First-principles data

Q: What does rev-vdW-DF2 give for orthorhombic HgIBr (Pnma)?
A: The V/N is 35.9 Å3/atom.

Q: What does HSE give for monoclinic HgBF4 (C2/m)?
A: The theoretical band-gap energy is 3.85 eV.

Task: estimate the r²SCAN result for cubic Ru2MnLu (Fm-3m).
Answer: formation energy from the elements -0.17 eV per atom

Task: estimate the GGA-PBE result for tetragonal Mn3K4F12 (I4/mmm).
Answer: magnetic moment 0.00 μB/atom

Task: estimate the r²SCAN+rVV10 result for monoclinic ZrSrGeO5 (C2/c).
Answer: mass density 4.93 g cm⁻³, decomposition energy (negative if stable) -2 meV atom⁻¹ and cohesive energy E_c 6.31 eV per atom

Task: estimate the r²SCAN result for L12-ordered Ni3Co.
Answer: maximum atomic magnetic moment μ_max 1.95 Bohr magnetons, saturation magnetization 1.12 T, magnitude of the spin polarization at the Fermi level 77 % and lowest energy among non-FM spin configurations, referenced to FM 86 meV per magnetic atom
Experiment gives Ni3Co (alloy, Fm-3m) an ordered moment of 1.9 μB (for Co, neutron diffuse scattering) and a saturation moment per atom of 0.9625 μB (magnetic induction).

Q: What does a learned potential, which relaxed it where DFT didn't give for tetragonal FeCuSr2O4 (P4/mmm)?
A: The average atomic volume at the MLIP-relaxed geometry is 14.57 Å3/atom, the formation energy ΔE_f predicted by a machine-learned interatomic potential (MLIP) for its own relaxed structure is -2.247 eV per atom and the MLIP hull distance at the MLIP-optimized geometry is 34 meV atom⁻¹.

Q: What does the Hubbard-I limit (on PBEsol, with multiplets scaled to measurement) give for trigonal TiEuSbO6 (P312)?
A: The valence-band-to-4f charge-transfer energy is 3.27 eV and the mean lanthanide oxidation state in the Hubbard-I limit is 3.

Q: What does r²SCAN give for K4Nb(CN)8 (I-4) (remark: the magnetic order is undecided)?
A: The maximum atomic magnetic moment μ_max is 0.40 Bohr magnetons and the saturation magnetization is 0.03 T.

Q: What does a Pourbaix diagram (r²SCAN+rVV10, with tabulated energies of ions and oxides) give for tetragonal LaOSe (I4_1/acd)?
A: The highest atomic fraction in aqueous or gaseous species (excluding O and H atoms) at pH 7 over the potential range −0.7 to 0.7 V is 100 %, the Pilling–Bedworth ratio for the O-containing solids formed at the material's least stable point from −0.7 to 0.7 V at pH 7 is 0.0 and the worst-case Pourbaix instability (pH = 7, E = −0.7 to 0.7 V) is 0.55 eV per atom.

Task: estimate the HSE result for delafossite CuGaO2 (R-3m).
Answer: theoretical band-gap energy 2.44 eV
In experiments on it, the band gap is 2.55 eV (powder, optical absorption).

Task: estimate the r²SCAN+rVV10 result for orthorhombic BaSe (Cmcm).
Answer: V/N 33.4 Å3/atom
When BaSe (Fm-3m) is measured, the volume is 35.94 Å³/atom (diffraction).